Simulation summary

## Li2Mn2BiAs (P4/nmm, tetragonal)
r²SCAN+rVV10 results
mass per unit volume: 5.69 g/cc
cohesive energy E_c: 3.14 eV/atom

## Rh2SbTe2 (C2/m)
r²SCAN+rVV10 results
net magnetic moment μ: 0.00 μB per atom

## NbReO6 (P4, tetragonal)
r²SCAN+U results
formation energy: -2.29 eV/atom

## Ru2MnSb (Fm-3m)
r²SCAN+rVV10 results
net magnetic moment μ: 0.00 μB per atom

## Cs2PbNiBr6 (P-6m2)
DFT-r2SCAN results
maximum local magnetic moment: 1.56 Bohr magnetons
μ_0M: 0.00 T
lowest energy among non-FM spin configurations, referenced to FM: -2 meV per magnetic atom

## OsO2 (Pbcn)
DFT-r2SCAN results
mass per unit volume: 11.90 g/cc
formation energy ΔE_cp relative to the most competing phases: 34 meV per atom
cohesive energy E_c: 5.61 eV/atom
D(E_F): 0.37 per eV per atom
experiment: OsO2 (P42/mnm): density = 11.37 g/cm³ (294.55 K, brown form), cohesive energy = 5.47 eV per atom (heats of formation)

## Tl2MnO4 (P-3m1, trigonal), double counting: following, kelvin: 600
PBEsol+DMFT at 600 K, paramagnetic results
computed energy gap of the paramagnetic state from dynamical mean-field theory: 0.6 eV
largest screened local moment along one axis from paramagnetic DMFT: 1.8 Bohr magnetons
largest single-axis instantaneous local moment from dynamical mean-field theory: 2.31 Bohr magnetons

## LiCoPdF6 (P-31c, trigonal)
DFT-HSE06 results
E_g (HSE06): 4.04 eV

## Mn3C4Sb (C2/m, monoclinic)
r²SCAN+rVV10 results
net magnetic moment μ: 0.38 μB per atom

## CuCrSe2 (P3m1, trigonal)
DFT-r2SCAN results
maximum local magnetic moment: 2.99 Bohr magnetons
μ_0M: 0.00 T
lowest energy among non-FM spin configurations, referenced to FM: -3 meV per magnetic atom

## Ba2CoO4 (P-3m1, trigonal)
r²SCAN+U results
net magnetic moment μ: 0.00 μB per atom

## NO3I (P-1)
r²SCAN+D4 results
formation energy: -0.10 eV/atom

## BaCrHO2 (Cm, monoclinic)
DFT-r2SCAN results
net magnetic moment μ: 0.00 μB per atom

## Sb2S3 (I-43d, cubic)
DFT-r2SCAN results
net magnetic moment μ: 0.00 μB per atom

## MnO (Pmmn, orthorhombic)
r²SCAN+U results
maximum local magnetic moment: 4.26 Bohr magnetons
μ_0M: 0.00 T
lowest energy among non-FM spin configurations, referenced to FM: -62 meV per magnetic atom
experiment: MnO (rock-salt, Fm-3m): ordered moment = 4.7 μB (for Mn)

## LiOH·H2O (Cm, monoclinic)
r²SCAN+D4 results
formation energy: -1.26 eV/atom
experiment: LiOH(H2O) (C2/m): formation enthalpy = -188.77 kcal/mol (single crystal, 298 K)

## BaHgSe2 (Pnnm, orthorhombic)
r²SCAN+rVV10 results
atomic volume: 35.4 A^3/atom
experiment: BaHgSe2 (Pmc21): volume = 30.76 Å³/atom (153 K, diffraction)

## Tl2CuGaF6 (I4/mmm, tetragonal), NSP calculation
r²SCAN+U results
mass per unit volume: 7.18 g/cc

## Li3TeF (Pm-3m, cubic)
DFT-r2SCAN results
r2SCAN-calculated ε_inf: 4.46

## BaYCuTe3 (Cmcm, orthorhombic)
DFT-HSE06 results
formation energy: -1.50 eV/atom

## Cs2ThUTe6 (Fm-3m, cubic)
r²SCAN+rVV10 results
formation energy: -1.11 eV/atom

## HfVAs (Pnma, orthorhombic)
DFT-r2SCAN results
atomic volume: 16.1 A^3/atom

## TbMg5 (P6/mmm, hexagonal), NSP calculation
DFT-PBE results
remark: 4f levels left out
computed band gap E_g: 0.00 eV

## Ce2YbUO6 (P21/c, monoclinic)
r²SCAN+U results
net magnetic moment μ: 0.40 μB per atom

## La2AlO3N (Cmcm, orthorhombic)
DFT-r2SCAN results
mass per unit volume: 6.69 g/cc
formation energy ΔE_cp relative to the most competing phases: 54 meV per atom
cohesive energy E_c: 6.58 eV/atom

## Cu2SnSiSe4 (Ama2)
DFT-r2SCAN results
atomic volume: 25.2 A^3/atom

## Ti6BiSb (F4132, cubic)
DFT-PBE results
shear modulus G: 34 GPa
E-modulus: 92 GPa

## C2S2Cl4 (P21/c, monoclinic)
r²SCAN+D4 results
net magnetic moment μ: 0.00 μB per atom

## BaB2O3F2 (P21, monoclinic)
DFT-HSE06 results
computed band gap E_g: 8.77 eV

## RuMoBr6 (P42/m, tetragonal)
r²SCAN+rVV10 results
formation energy: -0.57 eV/atom

## Ag5O(SO4)2 (I4mm, tetragonal)
DFT-r2SCAN results
computed band gap E_g: 0.00 eV

## Li2CoO2 (Immm)
DFT-r2SCAN results
formation energy: -1.63 eV/atom